DFT results

HSE06+D3(BJ) predicts that 3R-molybdenum diselenide (biaxial ε∥ = -1.2%, (0001) plane) has a calculated band gap of 1.44 eV. Measurements on MoSe2 (R3m) find an optical gap of 1.54 eV (nanostructure, 1 layer, photoluminescence). HISS gives hexagonal intermetallic MoCu2Al [P6_3/mmc, no. 194] a calculated band gap of 0.00 eV. DFT-PBEsol gives monoclinic Cu2CdGeS2Te2 [C2, no. 5] (remark: doubtful: the gap is so narrow that the bands may be crossed or inverted) a calculated band gap of 0.11 eV. optB88-vdW predicts that tetragonal intermetallic NbVW2 [P4/mmm, no. 123] has a calculated band gap of 0.00 eV. DFT (r2SCAN) predicts that monoclinic zinc lead bromide ZnPbBr4 [P2/m, no. 10] has a calculated band gap of 2.96 eV. M06-SX predicts that cubic ordered Na0.5K0.5In0.5Ga0.5F3 [F-43m, no. 216] has a calculated band gap of 5.39 eV. SCAN gives tetragonal intermetallic Sc3Rh2Pt [P4/mmm, no. 123] a calculated band gap of 0.00 eV. hybrid DFT (HSE06) gives K2RbBiF6 [R3] (+3% biaxial strain in the (11-20) plane, other dimensions held) a calculated band gap of 6.24 eV. GLLB-SC predicts that scheelite-type calcium molybdate (+1.5% uniaxial deformation along [110]) has a calculated band gap of 5.75 eV. Experiment gives unstrained CaMoO4 (tetragonal scheelite, I41/a) a band gap of 3.79 eV (powder, UV-vis diffuse reflectance). HSE06+D3(BJ) gives hexagonal GaBNAs [P-6m2, no. 187] (biaxial ε∥ = -1%, (0001) plane) a calculated band gap of 0.41 eV. vdW-DF2 gives tetragonal intermetallic SrCoZn6 [P4/mmm, no. 123] a calculated band gap of 0.00 eV. hybrid DFT (HSE06) predicts that monoclinic ordered Mg0.5Zn0.5Se0.25Te0.75 [Cm, no. 8] (constrained to the Mg2Zn2STe3 lattice) has a calculated band gap of 2.32 eV.